DFT results

Compound	Space group	System	Method	Cell volume per atom [Å³ per atom]	experimental value
BiPbSbTe4	#119	at 3 GPa	GFN1-xTB (tight binding)	30	-
HgCd3S4	Pm	at 4.5 GPa	Stillinger-Weber (force field)	23	-
LuLaMgO4	#107	at 1.5 GPa	PBEsol	12	-
tetragonal BFO	-	-1.5% (001) biaxial strain	rev-vdW-DF2	13	unstrained BiFeO3 (R3c): volume 12.36 Å³/atom (296 K, diffraction)
Co3TaTi2Ge3	#38	-	PBE	14	-
rock-salt lithium chloride	-	+2% [111] uniaxial strain	PET-MAD-S 1.6 (machine-learned potential)	17	unstrained LiCl (Fm-3m): volume 17.00 Å³/atom (diffraction)
BiTl2SbTe4	#12	-0.75% [100] uniaxial strain	PET-OMat-S (machine-learned potential)	36	-
Al4P2AsSb	#111	-	GFN1-xTB (tight binding)	22	-
HfLi8O6	#148	+1% [0001] uniaxial strain	MACE-MPA-0 (machine-learned potential)	9	-
Fe2BSb	P21	+1.5% biaxial strain in the (001) plane	MACE-MPA-0 (machine-learned potential)	14	-
aluminum nitride (AlN)	-	at 9 GPa	CHGNet 0.3.0 (machine-learned potential)	10	AlN (P63mc) at ambient pressure: volume 10.43 Å³/atom (diffraction)
Hf2GeSiO8	#5	-	PBEsol	24	-
Sc2GeHfO7	#8	+1% (001) biaxial strain	PBE	14	-
α-tin(II) selenide	#62	-	rVV10	29	SnSe (Fm-3m): volume 27.27 Å³/atom (diffraction)
Mn2SeTe	#187	-	PBE	21	-
HfSc2SiO7	#8	-	PBE	13	-